First-principles data

Q: What does r2SCAN+D4 give for the Ti2CH2 (0001) surface in P-3m1, trigonal?
A: The surface energy per unit area is 1.3 J m⁻².

Task: estimate the r²SCAN result for bixbyite-type Zr2ON2 in Ibca, orthorhombic.
Answer: D_calc 5.77 g cm⁻³, formation energy with respect to competing phases 11 meV per atom and cohesive energy 7.15 eV per atom

Q: What does r2SCAN+D3 give for the Sr2HgTaO6 (010) surface in P-1, triclinic?
A: The surface energy per unit area is 1.0 J m⁻².

Task: estimate the r²SCAN result for Zn3Se2S in Cc, monoclinic.
Answer: r2SCAN phonon thermal conductivity in the a direction at 300 K from Boltzmann transport theory 15.34 W/(m K), κ_lat,b (300 K, BTE, r2SCAN) 13.69 W/(m K), r2SCAN BTE lattice thermal conductivity along c at 300 K 15.02 W/(m K), r2SCAN BTE mean free path Λ_50 at 50% thermal conductivity accumulation at 300 K 205.9 nm, average LTC at 300 K excluding isotope scattering, from r2SCAN Boltzmann transport calculations 15.11 W/(m K) and fractional four-phonon contribution to the inverse lifetime of heat-carrying phonons at 300 K from Boltzmann transport theory at the r2SCAN level 13.5 %

Task: estimate the HSE06+D3 result for CaZrGeO5 in C2/c, monoclinic.
Answer: formation energy per atom -2.9 eV per atom

Q: What does PBEsol give for the ScTiRu2 (110) surface in Fm-3m, cubic?
A: The work function Φ is 4.2 eV.

Task: estimate the r²SCAN result for Na3CaSi8 in P-4m2, tetragonal.
Answer: CIELAB a* − b* 10

Task: estimate the r²SCAN result for NaTa2CN2 in P-3m1, trigonal.
Answer: formation energy per atom -0.9 eV per atom

Q: What does r²SCAN give for Sc4Zr5 in P6/mmm, hexagonal?
A: The average volume per atom is 23 Å³/atom.

Task: estimate the r2SCAN+U result for Fe2CrVO6 in R3, rhombohedral.
Answer: D_calc 5.13 g cm⁻³ and formation energy with respect to competing phases 17 meV per atom

Task: estimate the r²SCAN result for Cu3AgP8 in P2_1/c, monoclinic.
Answer: average volume per atom 17 Å³/atom

Task: estimate the HSE06 result for Mo8BS16Br3 in R3, rhombohedral.
Answer: theoretical bandgap 1.6 eV

Task: estimate the HSE06 result for ZrSnO4 in P-42_1m, tetragonal.
Answer: average volume per atom 12 Å³/atom

Task: estimate the r²SCAN result for the Ti3BeB4C (130) surface in Amm2, orthorhombic.
Answer: work function Φ 4.2 eV

Q: What does r²SCAN give for AlWO4 in C2/m, monoclinic (temperature: 300)?
A: The lattice contribution to the thermal conductivity at 300 K, maximized over direction (Boltzmann equation, r2SCAN functional) is 44.93 W/(m K), the average LTC at 300 K excluding isotope scattering, from r2SCAN Boltzmann transport calculations is 33.05 W/(m K), the fractional four-phonon contribution to the inverse lifetime of heat-carrying phonons at 300 K from Boltzmann transport theory at the r2SCAN level is 2.6 %, the r2SCAN BTE mean free path Λ_50 at 50% thermal conductivity accumulation at 300 K is 72.2 nm, the r2SCAN phonon thermal conductivity in the a direction at 300 K from Boltzmann transport theory is 25.44 W/(m K) and the κ_lat,b (300 K, BTE, r2SCAN) is 44.93 W/(m K).

Q: What does HSE06, of the electrons alone, at long wavelengths give for TiSn2SiO6 in R3m, rhombohedral?
A: The refractive index anisotropy (Δn) is 0.065 and the real part of the refractive index is 2.484.

Task: estimate the r2SCAN+U, harmonic result for Li5CuO3 in P3m1, trigonal.
Answer: lowest optical phonon frequency at Γ from r2SCAN+U (negative if imaginary) 132 cm^-1, max. phonon frequency at q = 0 (r2SCAN+U, without NAC) 649 cm^-1, r2SCAN+U frequency of the lowest cell-doubling zone-boundary phonon (imaginary modes listed as negative) -66 cm^-1, lowest phonon frequency ω_min in r2SCAN+U (negative if imaginary, otherwise set to 0) -66 cm^-1 and maximum phonon frequency ω_max calculated with r²SCAN+U 704 cm^-1

Task: estimate the r²SCAN result for Gd2O3 in Pnma, orthorhombic.
Answer: average volume per atom 14 Å³/atom
Experimentally, Gd2O3 (Ia-3) has a volume of 15.80 Å³/atom (293 K, diffraction).

Q: What does r2SCAN, from the Fermi surface give for Ca4ZrTiNb2O12 in P-1, triclinic?
A: The average Drude plasma frequency is 1.93 eV.

Q: What does AMSET (on r2SCAN's bands) give for CdAl2O4 in R-3, rhombohedral (wavelength: 213, thickness: 1000, diameter: 30, bias: 2, gap: HSE06, bands: semilocal)?
A: The electron mobility in the photodiode is 54.1 cm²/(V s) and the μ_p in the photodiode is 0.7 cm²/(V s).

Task: estimate the HSE06 result for PbGa2O5 in P2_1/c, monoclinic.
Answer: average volume per atom 13 Å³/atom

Q: What does PBEsol give for Zr3N2 in R-3m, rhombohedral?
A: The average volume per atom is 14 Å³/atom.

Q: What does r²SCAN give for VRuIr6 in Immm, orthorhombic?
A: The maximum local moment m_max is 0.77 μ_B, the saturation magnetisation μ_0M_s is 0.04 T, the Fermi-level spin polarization magnitude is 4 % and the energy by which FM order is favored over the best competing order is 27.5 meV per magnetic atom.

Q: What does HSE06 give for Ca4MgAl10C10 in C2/m, monoclinic?
A: The theoretical bandgap is 1.8 eV.